DFT (PBEsol) predicts that chalcopyrite ZnSiP2 (I-42d) has a volume of 18.7 Å3/atom.
vdW-DF3-opt2 predicts that trigonal GaAlPBi (P3m1) has a volume of 25.9 Å3/atom.
DFT (PBEsol) predicts that orthorhombic HfMo₂N (Cmmm) has a volume of 14.2 Å3/atom.
DFT-LDA gives cubic MgZrPtAg (F4̄3m) a volume of 17.1 Å3/atom.
BEEF-vdW predicts that monoclinic Al₂BiAsTe₄ (P2/m) has a volume of 28.5 Å3/atom.
r²SCAN+rVV10 gives tetragonal LuCoPO (P4/nmm) ((001)-plane biaxial strain: +1.5%) a volume of 13.8 Å3/atom.
DFT-LDA predicts that rhombohedral MgCaO₂ (R3̄m) has a volume of 11.0 Å3/atom.
vdW-DF3-opt1 gives orthorhombic WReSSe₃ (Pmn2₁) a volume of 19.5 Å3/atom.
DFT-LDA gives monoclinic ordered Sn₀.₇₅Ge₀.₂₅Se (Pm) a volume of 24.7 Å3/atom.
SevenNet-l3i5 (machine-learned potential) predicts that MgZn4Se2Te3 (I-4m2) has a volume of 27.9 Å3/atom.
BEEF-vdW predicts that cubic TiOsAl₂ (F4̄3m) has a volume of 14.6 Å3/atom.
r2SCAN meta-GGA gives orthorhombic MgSiN2 (Pna21) (+0.8% biaxial strain in the (001) plane) a volume of 10.7 Å3/atom.
HSE06 hybrid DFT predicts that tetragonal HfSnO₄ (I4₁/a) has a volume of 11.2 Å3/atom.
HSE06 hybrid DFT predicts that orthorhombic LiGaSTe (I2₁2₁2₁) has a volume of 24.4 Å3/atom.
HSE06 hybrid DFT predicts that tetragonal Pd₅Cd (P4/mmm) has a volume of 15.7 Å3/atom.
DFT-LDA gives tetragonal RbK₂H₂F (I4/mmm) ((001)-plane biaxial strain: +0.75%) a volume of 20.1 Å3/atom.
DFT (PBEsol) gives Sc3AlN (Pm-3m) a volume of 16.7 Å3/atom.
PET-OMAD-S (machine-learned potential) predicts that monoclinic Ga₂SbS (C2/m) has a volume of 20.4 Å3/atom.
DFT (PBEsol) predicts that ilmenite MgTiO₃ ((112̄0)-plane biaxial strain: +1%) has a volume of 10.3 Å3/atom. Experimentally, unstrained MgTiO3 (R-3) has a volume of 10.25 Å³/atom (diffraction).
DFT (PBEsol) gives orthorhombic Rh₄Ni (Immm) a volume of 13.0 Å3/atom.
DFT (PBEsol) predicts that rhombohedral CrIr₃ (R3̄m) has a volume of 13.5 Å3/atom.
PBEsol+D3 predicts that tetragonal LiCa₂NS (P4/mmm) has a volume of 16.9 Å3/atom.
DFT (PBEsol) gives monoclinic ordered Ga₀.₅Al₀.₅Sb (P2₁/m) a volume of 29.3 Å3/atom.
DFT-LDA predicts that orthorhombic Ag₂HgSnS₂Se₂ (Fmm2) has a volume of 24.9 Å3/atom.
PET-OMat-S+D3(BJ) (machine-learned potential) predicts that cubic Ca₂Sn (ε_[001] = -2%, uniaxial) has a volume of 34.2 Å3/atom.
DFT (PBEsol) gives trigonal In₃N₂As (P3m1) a volume of 19.1 Å3/atom.
MACE-MPA-0 (machine-learned potential) gives cubic K₆OSI₂ (Fm3̄m) a volume of 36.0 Å3/atom.
PET-OMat-S (machine-learned potential) predicts that rhombohedral Sc₂In₂AlN₅ (R3m) has a volume of 11.5 Å3/atom.
DFT-LDA gives orthorhombic Sc₂RuP (Amm2) a volume of 16.6 Å3/atom.
AM05 gives tetragonal Ca₃MgRh₄N₄ (I4̄2m) a volume of 15.1 Å3/atom.
SG4 gives NiAl3 (Pmmm) a volume of 13.9 Å3/atom.
HISS predicts that tetragonal CdHg₄SSe₄ (I4̄m2) has a volume of 28.0 Å3/atom.